- WMoS3Te, freestanding sheet, in-plane strain: +1.6%, biaxial: GLLB-SC average electron effective mass 0.38 m_0
- Sr2CdAl7 intermetallic (P-4m2): DFT (PBEsol) (remark: without LO-TO splitting) highest phonon wavenumber at q = 0 (without LO–TO splitting) 372 1/cm
- zinc bismuth oxide (ZnBi2O4) (C2/m): PBEsol+D3(BJ) (remark: doubtful) average electron effective mass 0.59 m_0
- strontium platinum antimonide (SrPt4Sb6) (C2/c): DFT (PBEsol) E_f -0.60 eV per atom
- Sc2S2Se (R-3m): PET-OMAD-S+D3(BJ) (machine-learned potential) average volume per atom 20.5 Å³ per atom
- gamma-Si3N4 (Fd-3m), +1.6% uniaxial strain along [110], other dimensions held: HSE06 hybrid DFT calculated minimum vertical band gap 4.553 eV, direction-averaged hole mass m_h (harmonic mean) 0.708 m_0, strain energy 4.671 meV per atom, applied uniaxial stress (σ > 0 for tension) 11.54 GPa; vs measured: unstrained Si3N4 (cubic spinel, Fd-3m): band gap = 4.8 eV (powder, soft X-ray absorption and emission spectroscopy)
- MoS2 (P63mc): HSE06+D3(BJ) calculated E_g 0.00 eV
- Al5N2P2Sb (I-4m2): r2SCAN meta-GGA density ρ 3.406 g cm⁻³, avg. NN distance r_NN 2.144 Å, cell parameter a 3.577 Å, c lattice constant 26.42 Å